Computed values

zinc-blende ZnSe (F-43m) (+2% biaxial strain in the (001) plane) was studied in GGA-PBEsol (remark: doubtful), where its average electronic part of the relative permittivity equals 7.505 and its orientationally averaged refractive index in the long-wavelength limit equals 2.740. Measurements on unstrained ZnSe (F-43m) find a refractive index of 2.4 (at 2500 nm). Measurements on unstrained ZnSe (cubic, F-43m) find an electronic permittivity of 5.9. Al4Sb3P (P-43m) was studied in GGA-PBEsol (remark: doubtful), where its average electronic part of the relative permittivity equals 11.41. Within GGA-PBEsol, wurtzite GaP (P6$_{3}$mc) (under uniaxial strain of -2.4% in the [0001] direction) (remark: doubtful) is found to have an average electronic part of the relative permittivity of 10.31. Experimentally, unstrained GaP (F-43m) has an electronic permittivity of 9.1 (300 K). Within GGA-PBEsol, Ba$_{2}$PCl (R$\bar{3}$m) (under uniaxial strain of +0.8% in the [11$\bar{2}$0] direction) (remark: doubtful) is found to have an average electronic part of the relative permittivity of 5.897 and an orientationally averaged refractive index in the long-wavelength limit of 2.428. Within PBE+D3(BJ), tetragonal MgF$_{2}$ ((001) in-plane biaxial strain of -3.6%) is found to have an average electronic part of the relative permittivity of 2.028, an orientationally averaged refractive index in the long-wavelength limit of 1.424 and a refractive index difference n$_{e}$ − n$_{o}$ of 0.021. Measurements on unstrained MgF2 (P42/mnm) find a refractive index of 1.38 (at 500 nm) and a size of the birefringence of 0.012 (single crystal, green light, optically positive). Measurements on unstrained MgF2 (rutile, P42/mnm) find an electronic permittivity of 1.9. Within GGA-PBEsol, Sr$_{2}$ZnN$_{2}$ (I4/mmm) (remark: doubtful) is found to have an average electronic part of the relative permittivity of 6.484 and an orientationally averaged refractive index in the long-wavelength limit of 2.546. Within GGA-PBEsol, Al$_{8}$P$_{3}$As$_{5}$ (Pm) (under uniaxial strain of -2.4% in the [001] direction) (remark: doubtful) is found to have an average electronic part of the relative permittivity of 9.034 and an orientationally averaged refractive index in the long-wavelength limit of 3.006. Within PBE+D3(BJ), BiTeI (P6$_{3}$mc) (remark: doubtful) is found to have an average electronic part of the relative permittivity of 12.32 and an orientationally averaged refractive index in the long-wavelength limit of 3.510. As measured, BiTeI (P3m1) has an electronic permittivity of 19 (in the basal plane). Within PBE+D3(BJ), HfS3 (P21/m) (remark: doubtful) is found to have an average electronic part of the relative permittivity of 7.764 and an orientationally averaged refractive index in the long-wavelength limit of 2.786. Within GGA-PBEsol, CaMgAsBr (Pmm2) (on the lattice of CaMgAsI) (remark: doubtful: differences from other cells or methods may come from unequal k-meshes, smearings or other settings) is found to have an average electronic part of the relative permittivity of 5.164 and an orientationally averaged refractive index in the long-wavelength limit of 2.272. MgTe3 (P-421m) was studied in r²SCAN (remark: doubtful), where its average electronic part of the relative permittivity equals 12.21 and its orientationally averaged refractive index in the long-wavelength limit equals 3.494. Ta$_{2}$S$_{5}$ (Pbam) was studied in GGA-PBEsol (remark: doubtful), where its average electronic part of the relative permittivity equals 13.42 and its orientationally averaged refractive index in the long-wavelength limit equals 3.664. Al4Te2SeS (P3m1) (-1.6% biaxial strain in the (0001) plane) was studied in PBE+D3(BJ) (remark: doubtful), where its average electronic part of the relative permittivity equals 7.742. Within r²SCAN+D3(BJ), CdZn$_{2}$SSe$_{2}$ (P3m1) is found to have an average electronic part of the relative permittivity of 6.125 and an orientationally averaged refractive index in the long-wavelength limit of 2.475. Within GGA-PBE, sphalerite ZnTe ((001) in-plane biaxial strain of +2%) (remark: doubtful) is found to have an average electronic part of the relative permittivity of 9.289 and an orientationally averaged refractive index in the long-wavelength limit of 3.048. As measured, unstrained ZnTe (F-43m) has an electronic permittivity of 7.28 (300 K). As measured, unstrained ZnTe (sphalerite, F-43m) has a refractive index of 2.71 (298 K, average between LO phonon and gap (n infinity)). wurtzite ZnO (under uniaxial strain of +1% in the [0001] direction) was studied in GGA-PBEsol (remark: doubtful), where its average electronic part of the relative permittivity equals 5.862. In experiments on unstrained ZnO (P63mc), the electronic permittivity is 3.7. Within PBE+D3(BJ), moissanite-6H (SiC) (P63mc starting geometry (form 2)) is found to have an average electronic part of the relative permittivity of 7.071, an orientationally averaged refractive index in the long-wavelength limit of 2.659 and a refractive index difference n$_{e}$ − n$_{o}$ of 0.045. When it is measured, the electronic permittivity is 6.7 (6H, 300 K), the refractive index is 2.67 (α, 6H) and the size of the birefringence is 0.043 (6-layer polytype, at 589 nm, Thibault's sodium-light value). Within GGA-PBE, CdS (P6$_{3}$/mmc) (at 3 gigapascals) (remark: doubtful) is found to have an average electronic part of the relative permittivity of 9.474 and an orientationally averaged refractive index in the long-wavelength limit of 3.078. In the lab, CdS (P63mc) at ambient pressure shows a refractive index of 2.32. In the lab, CdS (wurtzite, P63mc) at ambient pressure shows an electronic permittivity of 5.4. orthorhombic MgSiN$_{2}$ was studied in RPBE, where its average electronic part of the relative permittivity equals 4.298. zinc-blende ZnS ((110) in-plane biaxial strain of +1.5%) was studied in PBE+D3(BJ), where its average electronic part of the relative permittivity equals 5.929 and its orientationally averaged refractive index in the long-wavelength limit equals 2.435. Experiment gives unstrained ZnS (F-43m) an electronic permittivity of 5.13. Experiment gives unstrained ZnS (sphalerite, F-43m) a refractive index of 2.37 (at 589 nm). Within GGA-PBEsol, 3C-GeC ((001) in-plane biaxial strain of +2%) is found to have an average electronic part of the relative permittivity of 8.165, an orientationally averaged refractive index in the long-wavelength limit of 2.857 and a refractive index difference n$_{e}$ − n$_{o}$ of -0.051. Within GGA-PBE, ScGaAl$_{2}$N$_{4}$ (P4mm) (under uniaxial strain of -3% in the [100] direction) (remark: doubtful) is found to have an average electronic part of the relative permittivity of 9.795 and an orientationally averaged refractive index in the long-wavelength limit of 3.130. Cs$_{2}$Pb$_{2}$Br$_{3}$I$_{3}$ (Cmmm) was studied in GGA-PBEsol (remark: doubtful), where its average electronic part of the relative permittivity equals 5.426 and its orientationally averaged refractive index in the long-wavelength limit equals 2.329. Mg$_{3}$PCl$_{3}$ (Pm$\bar{3}$m) was studied in GGA-PBE, where its average electronic part of the relative permittivity equals 4.535, its orientationally averaged refractive index in the long-wavelength limit equals 2.130 and its refractive index difference n$_{e}$ − n$_{o}$ equals 0.000. Within revPBE+D3(BJ), zinc-blende CaS is found to have an average electronic part of the relative permittivity of 3.580, an orientationally averaged refractive index in the long-wavelength limit of 1.892 and a refractive index difference n$_{e}$ − n$_{o}$ of 0.000. Zr$_{2}$N$_{2}$O (I4/mmm) was studied in GGA-PBE, where its average electronic part of the relative permittivity equals 5.845 and its orientationally averaged refractive index in the long-wavelength limit equals 2.418. Within GGA-PBE, Sc8InGaAl2N12 (#2) (remark: doubtful) is found to have an average electronic part of the relative permittivity of 9.311 and an orientationally averaged refractive index in the long-wavelength limit of 3.051. Within GGA-PBE, cubic BaZrO$_{3}$ (under uniaxial strain of +0.5% in the [111] direction) is found to have an average electronic part of the relative permittivity of 4.878. In experiments on unstrained BaZrO3 (Pm-3m), the electronic permittivity is 4. Cs2ClBr (Fm-3m) was studied in GGA-PBE, where its average electronic part of the relative permittivity equals 3.012, its orientationally averaged refractive index in the long-wavelength limit equals 1.736 and its refractive index difference n$_{e}$ − n$_{o}$ equals 0.000. Within GGA-PBEsol, wurtzite AgBr (P63mc) (remark: doubtful) is found to have an average electronic part of the relative permittivity of 4.923 and an orientationally averaged refractive index in the long-wavelength limit of 2.219. Experiment gives AgBr (Fm-3m) an electronic permittivity of 4.6 (from n squared) and a refractive index of 2.25 (printed as n_e). Within GGA-PBEsol, Ba$_{2}$AlTaO$_{6}$ (P4/mmm) (remark: doubtful) is found to have an average electronic part of the relative permittivity of 4.985 and an orientationally averaged refractive index in the long-wavelength limit of 2.233. La$_{2}$NiZnO$_{6}$ (R$\bar{3}$) was studied in GGA-PBEsol (remark: doubtful), where its average electronic part of the relative permittivity equals 10.09 and its orientationally averaged refractive index in the long-wavelength limit equals 3.177.